First-principles data

monoclinic Al2GaB2P5 (space group Cm), +4.5% uniaxial strain along [010] by r2SCAN -> lowest optical phonon at the zone centre (negative if imaginary) 113.4 cm⁻¹
rhombohedral Cs2K2CdP2 (space group R-3m) by PET-MAD-S 1.6 (machine-learned potential) (remark: without LO-TO splitting) -> highest zone-center phonon frequency 342 cm⁻¹
monoclinic NiFBr (space group P21/m) by rVV10 -> volume 18.5 Å³ per atom
chalcopyrite copper indium telluride, -3% uniaxial strain along [100] by WC -> volume 30.1 Å³ per atom [measured: unstrained CuInTe2 (I-42d): volume = 29.33 Å³/atom (diffraction)]
trigonal ordered Mg0.25Cd0.75S0.75Se0.25 (space group P3m1), +2.4% biaxial strain in the (0001) plane by PBEsol -> energy relative to the unstrained cell 7.796 meV/atom, mean in-plane stress, positive in tension 2.042 GPa
hexagonal HfSe2 (hafnium diselenide) (space group P63mc) by r2SCAN+rVV10 -> calculated band gap 0.86 eV [measured: HfSe2 (CdI2 type, P-3m1): band gap = 1.13 eV (indirect, optical absorption)]
rhombohedral ordered In0.75Ga0.25As0.25Sb0.75 (space group R3m) by PBEsol -> elastic constant C44 20.86 GPa, Poisson's ratio (Hill average) 0.291, Vickers hardness (empirical estimate) 3.446 GPa, longitudinal speed of sound in a polycrystal 3.707 km/s, transverse speed of sound in a polycrystal 2.013 km/s, elastic Debye temperature 211.7 K
trigonal Pb7Ge4Si (space group P3m1) by HSEsol+SOC -> volume 31.8 Å³ per atom
Ti3RePd2 (space group P4/mmm) by r2SCAN -> density of states within about 0.2 eV of the Fermi level 0.917 states/eV per atom
tetragonal CdInGaTe4 (space group I-4) by PET-OMat-S (machine-learned potential) -> formation energy -0.39 eV per atom
monoclinic Pb6SSe5 (space group C2/m), +1% biaxial strain in the (100) plane, other dimensions held by GFN1-xTB (tight binding) (remark: without LO-TO splitting) -> highest zone-center phonon frequency 227 cm⁻¹
rhombohedral YCd2SbO6 (space group R3) by r2SCAN -> static dielectric constant 15.3